* orthorhombic PdNi2 (Immm, no. 71), ε_biax = +1% in the (010) plane: PBEsol density of states within about 0.2 eV of the Fermi energy 1.638 states/eV per atom, spin polarization around the Fermi energy -80.88 %, max. atomic spin moment ms 0.707 μB, ΔE vs. the undeformed cell 1.341 meV atom⁻¹, mean in-plane stress σ∥ (positive = tensile) 1.766 GPa
* monoclinic Hf2Sn2S7Se (Cm, no. 8), (001) in-plane biaxial strain of +2%, no out-of-plane cell relaxation: PBEsol computed lowest direct bandgap 0.264 eV
* cubic ordered Cd0.25Zn0.75O (P-43m, no. 215): PBEsol (remark: doubtful: the gap is so narrow that the bands may be inverted) hole effective mass (harmonic mean over directions) 0.163 m₀
* vacancy-ordered double perovskite Cs2SnCl6 (Fm-3m, no. 225), fixed Tl2SnCl6 cell: PW91 computed lowest direct bandgap 2.455 eV [observed: unstrained Cs2SnCl6 (vacancy-ordered double perovskite, Fm-3m): band gap = 3.9 eV]
* cubic MgIn (Pm-3m, no. 221): WC atomic volume 22.6 A^3/atom [observed: MgIn (P4/mmm): volume = 23.03 Å³/atom (diffraction)]
* rhombohedral InGaMgO4 (R3m, no. 160), ε_biax = -1.5% in the (0001) plane: PBEsol lowest ω_opt(Γ) (< 0 if imaginary) 96.36 cm⁻¹, mean electronic dielectric constant ε∞ 3.962, n_avg (long-wavelength limit, mean over directions) 1.990, refractive index difference ne − no -0.045
* tetragonal Mg4CBr4 (I4/mmm, no. 139): PBE E_f -0.72 eV atom⁻¹
* tetragonal YCr9Si2 (I41/amd, no. 141): PBE net spin moment 0.00 μB per atom
* monoclinic B2NP (Cm, no. 8): MACE-MPA-0 (machine-learned potential) atomic volume 8.9 A^3/atom
* trigonal ordered MoS0.5Se1.5 (P3m1, no. 156): PBE (remark: doubtful: it includes the strain energy of another functional's geometry) E_f -0.71 eV atom⁻¹
* monoclinic PtAgCu2 (P2/m, no. 10): PBEsol density of states within about 0.2 eV of the Fermi energy 0.344 states/eV per atom, ⟨vF⟩ 7.309 10⁵ m/s
* Heusler MnFe2Al, +1.6% uniaxial strain parallel to [110]: PBEsol (remark: not the ground state) computed bandgap 0.00 eV
* orthorhombic Zn3PBi (Pmm2, no. 25): PW91 density of states within about 0.2 eV of the Fermi energy 0.237 states/eV per atom
* ZrNBr, 2D sheet: HSE06 computed lowest direct bandgap 2.889 eV
* GaAl2As3 (Imm2), -3.6% uniaxial strain along [100]: GFN1-xTB (tight binding) ΔE vs. the undeformed cell 7.894 meV atom⁻¹, uniaxial stress σ (positive in tension) -3.246 GPa
* LaBi2FeO6 (R3): PET-OMat-S (machine-learned potential) elastic constant C11 137.0 GPa, elastic constant C12 114.6 GPa, elastic constant C13 50.36 GPa, elastic constant C33 99.17 GPa, elastic constant C44 23.91 GPa
* tetragonal CdZn2S2Se (I-4m2, no. 119), +1% uniaxial strain parallel to [100]: PBEsol (remark: doubtful) static dielectric constant κ 10.0
* hexagonal ZnTe (P63mc, no. 186): Stillinger-Weber (force field) atomic volume 28.4 A^3/atom [observed: ZnTe (F-43m): volume = 28.22 Å³/atom (diffraction)]
* tetragonal LaBiAl2O6 (P4/mmm, no. 123): PBE atomic volume 11.0 A^3/atom
* trigonal SnSi5C6 (P3m1, no. 156), -3% uniaxial strain parallel to [1-100]: PBEsol atomic volume 11.0 A^3/atom
* rhombohedral In2O3, ε_biax = +2% in the (0001) plane: PBEsol a-axis length 5.617 Å, c-axis length 14.21 Å, ρ_calc 7.122 g cm⁻³, mean nearest-neighbour (NN) spacing 2.149 Å, minimum distance from In to its nearest neighbors 2.149 Å, longest In–X distance (X = first-shell neighbor) 2.272 Å [observed: unstrained In2O3 (α, corundum, R-3c): a = 5.487, c = 14.51 Å, density = 7.3115 g/cm³]
* Sc6GaN7 (C2/m): PBEsol incompressibility 213 GPa
* rocksalt NaF (Fm-3m, no. 225): r²SCAN atomic volume 11.9 A^3/atom [observed: volume = 12.44 Å³/atom (303 K, diffraction)]
* rhombohedral BaMgSeTe (R3m, no. 160): GW (G0W0 from PBE) computed bandgap 2.65 eV